First-principles data

Within SevenNet-l3i5 (machine-learned potential), MgZn7Te8 (Pm) is found to have a G<sub>VRH</sub> of 17.56 GPa and an aggregate Young's modulus Y (VRH) of 46.33 GPa. Within B3LYP, CaTiMoO6 (P312) (+2% uniaxial strain along [0001]) is found to have a calculated band gap E<sub>g</sub> of 4.38 eV. Within PET-OMAD-S (machine-learned potential), MoN<sub>3</sub>Nb<sub>2</sub> (P-62m) is found to have a cell volume per atom of 10.2 Å^3/atom. Cl<sub>6</sub>O<sub>4</sub>PbZr<sub>3</sub> (Fm-3m) (pressurized to 12 GPa) was studied in DFT-PBEsol, where its lattice parameter a equals 11.93 Å, its density equals 5.924 g/cm^3, its mean nearest-neighbour distance equals 2.363 Å and its mean distance d<sub>avg</sub> of the 2 nearest atoms from the Cl site equals 2.566 Å. Within DFT-PBEsol, MgO<sub>3</sub>Zn<sub>2</sub> (P-3m1) is found to have a cell volume per atom of 9.6 Å^3/atom. Within WC, GaInNSb (R3m) is found to have a calculated band gap E<sub>g</sub> of 0.00 eV. NaKTaNbO6 (R3) was studied in DFT-PBE, where its calculated E<sub>g</sub>^dir equals 4.178 eV. NbTa<sub>2</sub> (P-3m1) was studied in DFT (LDA), where its DOS within ~0.2 eV of E<sub>F</sub> equals 1.317 states/eV per atom. Ni<sub>2</sub>Ta (I4/mmm) (pressurized to 10 GPa) was studied in PET-MAD-S 1.6 (machine-learned potential), where its lowest Γ-point phonon frequency excluding acoustic modes (imaginary reported as negative) equals 191.3 cm-1. NiPt (R-3m) was studied in DFT-PBEsol, where its DOS within ~0.2 eV of E<sub>F</sub> equals 1.436 states/eV per atom, its mean Fermi velocity ⟨v<sub>F</sub>⟩ equals 3.427 10⁵ m/s, its spin polarization ratio near the Fermi energy equals -62.05 % and its largest atomic spin magnetic moment equals 0.791 μ_B. When Ni0.5Pt0.5 (alloy, Fm-3m) is measured, the ordered moment is 0.28 μB (for Ni, magnetic diffuse neutron scattering). Cs2AuGaCl6 (Fm-3m) was studied in PET-MAD-S 1.6 (machine-learned potential), where its cell volume per atom equals 27.2 Å^3/atom. TiMo (Pm-3m) was studied in DFT-PBE, where its incompressibility equals 173 GPa. CoMo<sub>2</sub> (Fm-3m) (pressurized to 4.5 GPa) was studied in AM05, where its DOS within ~0.2 eV of E<sub>F</sub> equals 1.240 states/eV per atom. Hf2TiSe6 (P-3m1) was studied in rev-vdW-DF2, where its cell volume per atom equals 23.7 Å^3/atom. Within PW91, CdMn2ZnTe4 (R3m) (+0.8% uniaxial strain along [11-20]) (remark: doubtful) is found to have an average electron effective mass of 0.82 m_0. Within AM05, SnGe3SeTe3 (Cm) (-1% biaxial strain in the (001) plane) is found to have a calculated E<sub>g</sub>^dir of 0.471 eV. Within DFT-PBEsol, ordered Li<sub>0.8</sub>Na<sub>0.2</sub>F (I4/mmm) is found to have an average electron effective mass of 0.83 m_0. Sc5VN6 (P-3m1) was studied in DFT-PBE, where its E<sub>form</sub> equals -1.76 eV per atom. Bi<sub>2</sub>Ca<sub>2</sub>O<sub>5</sub> (P2<sub>1</sub>/c) was studied in DFT-PBE, where its E<sub>form</sub> equals -1.98 eV per atom. α-N<sub>4</sub>Si<sub>3</sub> (+3% equibiaxial strain in (0001), other strain components zero) was studied in DFT-PBE, where its mean nearest-neighbour distance equals 1.769 Å, its minimum first-shell distance around N equals 1.761 Å and its longest N–X distance (X = first-shell neighbor) equals 1.794 Å. MoSn3S8 (R-3m) was studied in DFT-PBE, where its DOS within ~0.4 eV of E<sub>F</sub> equals 0.458 states/eV per atom. Within DFT-PBE, Al<sub>3</sub>C<sub>5</sub>Hf<sub>3</sub> (P6<sub>3</sub>/mmc) (remark: doubtful: it includes the strain energy of another functional's geometry) is found to have an E<sub>form</sub> of -0.65 eV per atom. Cd<sub>2</sub>S<sub>2</sub>SeZn (I-4m2) (-1% isotropic strain within the (001) plane) was studied in DFT-PBEsol, where its perpendicular strain ε<sub>⊥</sub> along the (001) normal equals 1.354 %. Co<sub>2</sub>NiPt<sub>3</sub> (Cmmm) was studied in PET-OMat-S (machine-learned potential) (remark: without LO-TO splitting), where its ω<sub>max</sub>(Γ) equals 224 cm-1.